Computed values

We ran HSE06 on LiZn2BO4 (I-42m) and found that its calculated smallest direct gap is 4.93 eV. We ran HSE06 on In2SiO5 (C2/c) and found that its calculated smallest direct gap is 3.49 eV. We ran r²SCAN on Zn5InTe6 (P3m1) and found that its calculated smallest direct gap is 1.19 eV. We ran HSE06 on Bi2SeS2 (Pnma) and found that its calculated smallest direct gap is 1.91 eV. Experiment gives InN (phase not stated) a band gap of 0.7 eV (typical value). Experiment gives InN (wurtzite, P63mc) a band gap of 0.69 eV (0 K). We ran HSE06 on InN (indium nitride) (P63mc) and found that its calculated smallest direct gap is 0.56 eV and its calculated band-gap energy (incl. SOC) is 0.56 eV. When Al3SbTe3 (Pmn21) is calculated with HSE06, the calculated smallest direct gap is 2.01 eV and the calculated band-gap energy (incl. SOC) is 1.50 eV. When C6H12P6O2N8Cl6 (P-1) is calculated with HSE06, the calculated smallest direct gap is 5.56 eV. When TeO3 (R-3c) is measured, the optical gap is 3.1 eV (at an unstated temperature, by diffuse reflectance). When TeO3 (tellurium trioxide) (P63/mmc) is calculated with HSE06, the calculated smallest direct gap is 2.45 eV and the calculated band-gap energy (incl. SOC) is 2.28 eV. When NaGeSi2As3 (C2/m) is calculated with HSE06, the calculated smallest direct gap is 1.83 eV. When Ag2GeSe2S (Cmc21) is calculated with HSE06, the calculated smallest direct gap is 1.35 eV and the calculated band-gap energy (incl. SOC) is 1.05 eV. When Ge2SiP4 (I-42m) is calculated with LAK, the calculated smallest direct gap is 1.20 eV and the calculated band-gap energy (incl. SOC) is 0.63 eV. We ran HSE06 on InAlI3 (P21/c) and found that its calculated smallest direct gap is 3.17 eV and its calculated band-gap energy (incl. SOC) is 3.04 eV. We ran HSE06 on V2Mo3O14 (P21/m) and found that its calculated smallest direct gap is 2.66 eV. When Li3Ti3Ta5Co8Si8 (Amm2) is calculated with r²SCAN, the calculated smallest direct gap is 1.44 eV. When GaSiO3 (P-31m) is calculated with HSE06, the calculated smallest direct gap is 5.44 eV. We ran HSE06 on LaYSiO4Te (Pbcm) and found that its calculated smallest direct gap is 3.15 eV. We ran HSE06 on MnAl2Te4 (I-42m) and found that its calculated smallest direct gap is 2.18 eV, its density is 4.59 g/cm^3 and its decomposition energy (negative if stable) is 14 meV per atom. We ran HSE06 on BaCdThTe4 (Ama2) and found that its calculated smallest direct gap is 2.16 eV and its calculated band-gap energy (incl. SOC) is 2.08 eV. When CsNaLu2Te4 (P63/mmc) is calculated with HSE06, the calculated smallest direct gap is 2.69 eV and the calculated band-gap energy (incl. SOC) is 1.57 eV. We ran r2SCAN+rVV10 on LiGe2(AsO4)3 (R-3c) and found that its calculated smallest direct gap is 3.07 eV. When Y2AsN (Pnma) is calculated with HSE06, the calculated smallest direct gap is 0.66 eV and the calculated band-gap energy (incl. SOC) is 0.61 eV. Measurements on AlF3 (R-3c) find a band gap of 11.0 eV (approximate value). We ran HSE06 on ReO3-type aluminum fluoride and found that its calculated smallest direct gap is 10.96 eV. We ran HSE06 on SrSnF4 (P4/nmm) and found that its calculated smallest direct gap is 4.54 eV. We ran HSE06 on In4Hf3O12 (P-1) and found that its calculated smallest direct gap is 4.28 eV and its calculated band-gap energy (incl. SOC) is 4.28 eV. When NaBiSe2 (Fd-3m) is calculated with r2SCAN+rVV10, the calculated smallest direct gap is 1.90 eV. When TlGaO2(OH)F·H2O (Cmc21) is calculated with HSE06+D3, the calculated smallest direct gap is 2.42 eV, the calculated band-gap energy (incl. SOC) is 2.28 eV, the density is 6.00 g/cm^3 and the decomposition energy (negative if stable) is 129 meV per atom. We ran HSE06 on Mg2ZnO3 (C2/m) and found that its calculated smallest direct gap is 5.33 eV. When Ca3BiBO3 (P63/mmc) is calculated with HSE06, the calculated smallest direct gap is 2.56 eV. When InAlS2 (C2/c) is calculated with HSE06, the calculated smallest direct gap is 2.35 eV, the density is 3.29 g/cm^3 and the decomposition energy (negative if stable) is 49 meV per atom. When CaNb2O4 (Pbcm) is calculated with HSE06, the calculated smallest direct gap is 2.36 eV. We ran HSE06 on Mn7Ge3O20 (Cm) and found that its calculated smallest direct gap is 3.40 eV. When LiSr7Bi3Te3 (R3) is calculated with HSE06, the calculated smallest direct gap is 1.75 eV and the calculated band-gap energy (incl. SOC) is 1.27 eV.